Simulation summary

Q: What does r2SCAN+rVV10 give for SiAsPo3 (space group R-3)?
A: The atomic volume is 32 Å3/atom.

Task: estimate the DFT-r2SCAN result for Ag9ZnGa2 (space group P4/mmm).
Answer: atomic volume 17 Å3/atom

Q: What does DFT-r2SCAN give for Rb2RhF8 (space group #12)?
A: The atomic volume is 20 Å3/atom.

When NpAu2Si2 (I4/mmm) is measured, the volume is 18.44 Å³/atom (diffraction).
Q: What does DFT-r2SCAN give for NpAu2Si2 (space group #139)?
A: The atomic volume is 19 Å3/atom.

Task: estimate the DFT-r2SCAN result for CoPt2 (space group #63).
Answer: atomic volume 14 Å3/atom

Task: estimate the DFT-r2SCAN result for Ru4Pt3 (space group #139).
Answer: atomic volume 14 Å3/atom

Task: estimate the DFT-r2SCAN result for VMoNi (space group #129).
Answer: atomic volume 13 Å3/atom

Q: What does DFT-r2SCAN give for NbVB3 (space group #63)?
A: The atomic volume is 9 Å3/atom.

Q: What does r2SCAN+rVV10 give for CaPbSn2Cl8 (space group P-1)?
A: The atomic volume is 29 Å3/atom.

Q: What does r2SCAN+rVV10 give for C36H30Cl6Te3 (space group #148)?
A: The atomic volume is 12 Å3/atom.

Q: What does DFT-r2SCAN give for Cu11Ga (space group #65)?
A: The atomic volume is 12 Å3/atom.

Q: What does DFT-r2SCAN give for KFeIO6 (space group #149)?
A: The atomic volume is 15 Å3/atom.

Q: What does DFT-r2SCAN give for Y3Ga5S12 (space group Ia-3d)?
A: The atomic volume is 21 Å3/atom.

Task: estimate the r2SCAN+rVV10 result for Rb2NaSbCl6 (space group #225).
Answer: atomic volume 30 Å3/atom

Task: estimate the DFT-r2SCAN result for Ba2FeIr3O12 (space group #166).
Answer: atomic volume 13 Å3/atom

Task: estimate the r2SCAN+rVV10 result for SnSb4Se7 (space group P21/m).
Answer: atomic volume 28 Å3/atom